beta-Si$_3$N$_4$ by r²SCAN+rVV10 -> cell volume per atom 10.4 A^3/atom; vs measured: volume = 10.39 Å³/atom (150 K, diffraction)
TiHf2NbC4 (C2/m), +1.6% biaxial strain in the (100) plane by GGA-PBEsol -> cell volume per atom 11.6 A^3/atom
Tl$_2$SbBi (#123), +2% uniaxial strain along [001] by GGA-PBEsol -> cell volume per atom 29.2 A^3/atom
LuGaO3 (P63/mmc), +1% biaxial strain in the (0001) plane by PBEsol+D3(BJ) -> cell volume per atom 11.9 A^3/atom
B$_4$NPSb$_2$ (#160), at 1 GPa by r²SCAN -> cell volume per atom 13.5 A^3/atom
PtWSe$_4$ (#10), at 2 GPa by rev-vdW-DF2 -> cell volume per atom 20.7 A^3/atom
cubic PbTiO$_3$, started as Pm-3m by BLYP+U -> cell volume per atom 13.1 A^3/atom; vs measured: PbTiO3 (P4mm): volume = 12.63 Å³/atom (diffraction)
bcc In by GGA-PBE -> cell volume per atom 27.8 A^3/atom; vs measured: In (I4/mmm): volume = 26.02 Å³/atom (diffraction)
Ca$_6$N$_2$SbAs (#225) by GGA-PBE -> cell volume per atom 22.4 A^3/atom
Li$_3$As (#194) by WC -> cell volume per atom 16.2 A^3/atom; vs measured: volume = 16.27 Å³/atom (diffraction)
γ-CuI (F-43m) by GFN1-xTB (tight binding) -> cell volume per atom 29.7 A^3/atom; vs measured: volume = 27.74 Å³/atom (diffraction)
L12 Pd$_3$Fe (#221) by GGA-PBEsol -> cell volume per atom 14.0 A^3/atom
Pb$_2$STe (#25) by r²SCAN -> cell volume per atom 31.9 A^3/atom
Ga2CO (P-6m2) by LDA -> cell volume per atom 11.3 A^3/atom
InAl3As4 (P2/m), at 5 GPa by rev-vdW-DF2 -> cell volume per atom 19.1 A^3/atom
TiSi$_2$C$_2$Sn (#156) by GGA-PBEsol -> cell volume per atom 14.1 A^3/atom
InGa$_2$As$_3$ (#44), at 1.5 GPa by GFN1-xTB (tight binding) -> cell volume per atom 23.8 A^3/atom
Sn$_3$SSe$_5$ (#156), -1.5% uniaxial strain along [0001] by PBE+D3(BJ) -> cell volume per atom 24.7 A^3/atom
Cs2AgSbI6 (P4/mmm) by MACE-MPA-0 (machine-learned potential) -> cell volume per atom 45.8 A^3/atom
ZrMoN$_2$ (#164), +1.5% biaxial strain in the (0001) plane by GGA-PBEsol -> cell volume per atom 11.0 A^3/atom
In$_2$SeS (#31), at 2 GPa by GGA-PBE -> cell volume per atom 24.8 A^3/atom
TiNb$_3$Co$_8$ (#115) by GGA-PBE -> cell volume per atom 12.6 A^3/atom
WCoCuAl (#99), -1% uniaxial strain along [100] by MACE-MPA-0 (machine-learned potential) -> cell volume per atom 13.0 A^3/atom
In$_2$GaAlN$_4$ (#8), -2% uniaxial strain along [100] by GGA-PBE -> cell volume per atom 13.4 A^3/atom